Simulation summary

Experimentally, unstrained MoIr3 (P63/mmc) has a volume of 14.29 Å³/atom (diffraction).
Q: What does r2SCAN give for intermetallic MoIr₃ [#194] (+0.75% isotropic strain within the (0001) plane)?
A: The volume is 14.5 Å^3/atom.

Task: estimate the r2SCAN result for Cs₂MnCl₄Br₂ [#139].
Answer: volume 31.6 Å^3/atom

Task: estimate the PBEsol result for intermetallic MnRuBi₄ [#10] (remark: not the ground state).
Answer: volume 23.8 Å^3/atom

Q: What does MACE-MPA-0 (machine-learned potential) give for double perovskite Ba₂ScTaO₆ [#225]?
A: The volume is 14.4 Å^3/atom.

Measurements on unstrained HgSe (F-43m) find a volume of 28.15 Å³/atom (diffraction).
Q: What does r2SCAN+D3(BJ)-ATM give for cinnabar-type HgSe [P3221] (+1.5% biaxial strain in the (11-20) plane)?
A: The volume is 27.3 Å^3/atom.

Task: estimate the vdW-DF3-opt2 result for the calcium lead telluride CaPbTe₂ [#123].
Answer: volume 32.9 Å^3/atom

Measurements on unstrained PtAl2 (Fm-3m) find a volume of 17.20 Å³/atom (diffraction).
Task: estimate the LAK result for fluorite-type PtAl₂ (ε_[001] = -1.2%, uniaxial).
Answer: volume 17.3 Å^3/atom

In the lab, unstrained SiO2 (P3221) shows a volume of 12.55 Å³/atom (diffraction).
Q: What does r2SCAN give for SiO₂ [#14] (-1.6% isotropic strain within the (001) plane)?
A: The volume is 14.1 Å^3/atom.

Task: estimate the r2SCAN result for AuIrS2 [R-3m].
Answer: volume 19.2 Å^3/atom

Task: estimate the HSE06 result for Sc₂SiO₅ [#36].
Answer: volume 11.5 Å^3/atom

Q: What does HSE06 give for the magnesium tin selenide Mg₂SnSe₄ [#121]?
A: The volume is 29.2 Å^3/atom.

Task: estimate the PBEsol result for Sc₆Zn₂CO [#225].
Answer: volume 16.9 Å^3/atom

Task: estimate the PBEsol result for K₂NaH₂F [#63].
Answer: volume 18.1 Å^3/atom

Task: estimate the PBEsol result for Heusler Co₂MnTi [#225].
Answer: volume 11.9 Å^3/atom

Q: What does r2SCAN-L give for HfAgZn [P-6m2]?
A: The volume is 17.6 Å^3/atom.

Experimentally, unstrained NiGe (Pnma) has a volume of 13.40 Å³/atom (diffraction).
Task: estimate the PBEsol result for MnP-type NiGe (-1% isotropic strain within the (001) plane).
Answer: volume 13.0 Å^3/atom

Q: What does PBEsol give for intermetallic TiNb [#65]?
A: The volume is 16.8 Å^3/atom.

Experiment gives unstrained NbAs (I41md) a volume of 17.39 Å³/atom (diffraction).
Q: What does HISS+SOC give for the niobium arsenide NbAs [#109] (+1.2% isotropic strain within the (100) plane)?
A: The volume is 17.3 Å^3/atom.

Task: estimate the B1WC result for In₂AlBAs₄ [#38] (at 1 GPa).
Answer: volume 22.1 Å^3/atom

Task: estimate the HSE06 result for AlInSe2 [Cm].
Answer: volume 23.3 Å^3/atom

Q: What does PBEsol give for the magnesium cadmium selenide MgCd₅Se₆ [#146]?
A: The volume is 27.8 Å^3/atom.

Task: estimate the r2SCAN+rVV10 result for ZrSnPtS₄Se₂ [#8].
Answer: volume 23.3 Å^3/atom

Q: What does HSE06 give for Cd4Zn2SeS3Te2 [C2] (-3% biaxial strain in the (001) plane)?
A: The volume is 26.3 Å^3/atom.

Task: estimate the HSE06 result for orthorhombic Ti₃Sn.
Answer: volume 17.6 Å^3/atom